Calculated properties

| crystal | space group | case | method | remark | B$_0$ [GPa] | expt. |
|---|---|---|---|---|---|---|
| TlVN2 | Fd-3m | - | B3LYP | - | 116 | - |
| ZrS$_2$ | No. 186 | cell parameters taken from ZrSe$_2$ | r²SCAN+D3(BJ) | - | 16 | ZrS2 (P-3m1): bulk modulus = 32.7 GPa (powder, synchrotron XRD without pressure medium) |
| Pt$_3$CuAl$_2$ | No. 156 | - | r2SCAN meta-GGA | - | 182 | - |
| La$_3$Hg$_2$Sn$_4$ | No. 12 | - | DFT (PBEsol) | - | 58 | - |
| Fe$_2$Co$_2$Cu$_5$Au$_3$ | No. 8 | - | PET-OMat-S (machine-learned potential) | - | 144 | - |
| Pt$_5$PbGe | No. 123 | - | MACE-MPA-0 (machine-learned potential) | - | 182 | - |
| K$_2$SrCdSb$_2$ | No. 115 | - | PET-OMAD-S (machine-learned potential) | - | 20 | - |
| BiTaO$_4$ | No. 13 | cell parameters taken from InTaO$_4$ | r2SCAN meta-GGA | - | 99 | - |
| Nb$_2$Co$_3$Cu | No. 166 | - | HSE12 | - | 214 | - |
| YWN$_3$ | No. 12 | - | MACE-MPA-0 (machine-learned potential) | doubtful: it relaxed to a cell whose proportions differ from the given one's by over 8% | 126 | - |
| Ti3C2 | P-3m1 | - | HSE06 hybrid DFT | - | 171 | - |
| Al5As4Bi | I-4 | - | DFT (PBEsol) | - | 65 | - |
| IrCo2PdGa4 | R-3m | - | DFT (PBEsol) | - | 190 | - |
| TaMnNi$_2$ | No. 139 | - | PET-OMat-S (machine-learned potential) | - | 154 | - |
| NiAl$_2$Cu$_3$ | No. 47 | - | HSE06 hybrid DFT | - | 140 | - |
| MgIn$_2$Se$_2$S$_2$ | No. 5 | - | r2SCAN meta-GGA | - | 34 | - |
| CaRhPdGe$_2$ | No. 119 | - | PET-OMat-S (machine-learned potential) | - | 89 | - |
| Fe$_3$Co$_3$Ni$_2$ | No. 99 | - | MACE-MPA-0 (machine-learned potential) | - | 193 | - |
| Cr2Ga2Se5 | P-3m1 | - | r²SCAN+rVV10 | - | 43 | - |
| ZrAgGa | No. 189 | - | PET-MAD-S 1.6 (machine-learned potential) | - | 117 | - |
| TcOF$_4$ | No. 15 | - | rVV10 | - | 18 | - |
| TaW$_7$ | No. 123 | - | EAM (force field) | - | 294 | - |
| Bi2Te3 | C2/m | - | rev-vdW-DF2 | doubtful: it relaxed to a cell whose proportions differ from the given one's by over 8% | 27 | Bi2Te3 (alpha, rhombohedral tetradymite, R-3m): bulk modulus = 32.5 GPa |
| FeNi8Au2 | C2/m | - | MACE-MPA-0 (machine-learned potential) | - | 179 | - |